{"formula": "Sn3NiCo3Zr3", "sg": "P3m1", "xc": "r2SCAN", "cell volume per atom [A^3/atom]": 18}
{"formula": "Cu3LaO6", "sg": "R3m", "xc": "r2SCAN", "cell volume per atom [A^3/atom]": 13}
{"formula": "Zn4PtRh4Ge", "sg": "R-3m", "xc": "r2SCAN", "cell volume per atom [A^3/atom]": 13}
{"formula": "Ni2Mg5CaO8", "sg": "I4/mmm", "xc": "r2SCAN", "cell volume per atom [A^3/atom]": 10}
{"formula": "Ta3BC2", "sg": "Pmmn", "xc": "r2SCAN", "cell volume per atom [A^3/atom]": 11}
{"formula": "Ga3ScO3", "sg": "P-4m2", "xc": "r2SCAN", "cell volume per atom [A^3/atom]": 14}
{"formula": "Sc3CuO5", "sg": "Pmn21", "xc": "r2SCAN", "cell volume per atom [A^3/atom]": 12}
{"formula": "Ag3VO4", "sg": "R3m", "lab value": "Ag3VO4 (C2/c): volume 14.58 Å³/atom (100 K, diffraction)", "xc": "r2SCAN", "cell volume per atom [A^3/atom]": 15}
{"formula": "WZn2O5", "sg": "P-1", "case": "without spin polarization", "xc": "r2SCAN", "cell volume per atom [A^3/atom]": 12}
{"formula": "SnSrCs2I6", "sg": "P21/c", "xc": "r2SCAN", "cell volume per atom [A^3/atom]": 49}
{"formula": "Al2HfGe", "sg": "I4/mmm", "case": "without spin polarization", "xc": "r2SCAN", "cell volume per atom [A^3/atom]": 17}
{"formula": "CrHfAs", "sg": "P-62m", "xc": "r2SCAN", "cell volume per atom [A^3/atom]": 16}
{"formula": "In2Sb2S", "sg": "R-3m", "xc": "rev-vdW-DF2", "cell volume per atom [A^3/atom]": 37}
{"formula": "Ru3O4", "sg": "Pmn21", "xc": "r2SCAN", "cell volume per atom [A^3/atom]": 11}
{"formula": "Mn2YGe2", "sg": "I4/mmm", "xc": "r2SCAN", "cell volume per atom [A^3/atom]": 18}
{"formula": "Ti3ZrC2", "sg": "P-3m1", "xc": "r2SCAN", "cell volume per atom [A^3/atom]": 14}
{"formula": "Hf2Li3NaS6", "sg": "C2/m", "case": "without spin polarization", "xc": "r2SCAN", "cell volume per atom [A^3/atom]": 20}
{"formula": "CuCo3TaAs4", "sg": "P4/nmm", "xc": "r²SCAN+rVV10", "cell volume per atom [A^3/atom]": 14}
{"formula": "NiVP8", "sg": "P-31c", "xc": "r2SCAN", "cell volume per atom [A^3/atom]": 15}
{"formula": "Cu9Ge", "sg": "C2", "xc": "r2SCAN", "cell volume per atom [A^3/atom]": 12}
{"formula": "NiLu2O4", "sg": "P21/c", "xc": "r²SCAN+U", "cell volume per atom [A^3/atom]": 12}
{"formula": "AuPdV", "sg": "Imm2", "xc": "LDA", "cell volume per atom [A^3/atom]": 14}
{"formula": "Au2ZrAsP", "sg": "Pmm2", "xc": "r²SCAN+rVV10", "cell volume per atom [A^3/atom]": 20}
{"formula": "Al2Co5Ca3Si5", "sg": "Pmm2", "xc": "r2SCAN", "cell volume per atom [A^3/atom]": 15}